Computed values

| Formula | Space group | Case | Theory | Remark | Result | experiment |
|---|---|---|---|---|---|---|
| AlB2-type scandium diboride | - | -1.5% uniaxial strain along [0001] | rVV10 | - | density of states within about 0.2 eV of the Fermi level 0.303 states/eV per atom; mean Fermi velocity 5.929 10⁵ m/s; energy relative to the unstrained cell 2.665 meV/atom; uniaxial stress, positive in tension -5.567 GPa | - |
| hexagonal MnTe₂ (manganese ditelluride) | P6₃/mmc, No. 194 | - | r²SCAN+rVV10 | not the ground state; doubtful; without LO-TO splitting | top optical phonon 226 cm-1 | MnTe2 (Pa-3): highest zone-centre phonon 183 cm⁻¹ (single crystal, polarised Raman scattering) |
| tetragonal LaAgGa₆ | P4/mmm, No. 123 | - | PET-OMAD-S (machine-learned potential) | without LO-TO splitting | top optical phonon 244 cm-1 | - |
| Hf3S4Te2 | P-3m1 | - | r²SCAN+rVV10 | - | energy of formation -1.6 eV/atom | - |
| K2AuF | R-3m | - | DFT-HSE06 | - | energy of formation -1.4 eV/atom | - |
| trigonal HfPt₂S₃Se₃ | P3m1, No. 156 | - | vdW-DF | - | energy of formation -0.8 eV/atom | - |
| hexagonal Hf₅Zn | P6̄2m, No. 189 | - | DFT-r2SCAN | without LO-TO splitting | top optical phonon 156 cm-1 | - |
| rhombohedral BaPdCuGa | R3m, No. 160 | +1.5% biaxial strain in the (0001) plane | DFT-PBEsol | - | volume 23 Å³/atom | - |